Computed values

With DFT (PBE), we obtain for Hg2ScSbO6 (Fm-3m) a crystal density of 8.292 g/cm^3, a mean distance to the closest neighbouring atom of 2.166 Å, an a of 8.102 Å and a ⟨d⟩ from the Hg site to its 12 NNs of 2.865 Å. Calculations on half-Heusler PtScSb with DFT (PBEsol) yield a crystal density of 9.560 g/cm^3, a mean distance to the closest neighbouring atom of 2.733 Å, an a of 6.311 Å and a ⟨d⟩ from the Pt site to its 8 NNs of 2.733 Å. When PtScSb (F-43m) is measured, a = 6.312 Å (powder). With DFT (PBEsol), we obtain for AlTa2N3 (P-6) a crystal density of 11.11 g/cm^3, a mean distance to the closest neighbouring atom of 2.061 Å, an a of 5.128 Å, a length of lattice vector c of 2.828 Å and a ⟨d⟩ from the Al site to its 6 NNs of 2.097 Å. Calculations on BaCoHfO4 (I4mm) with DFT (PBEsol) yield a crystal density of 8.050 g/cm^3, a mean distance to the closest neighbouring atom of 2.048 Å, an a of 3.707 Å, a length of lattice vector c of 13.17 Å and a ⟨d⟩ from the Co site to its 4 NNs of 1.855 Å.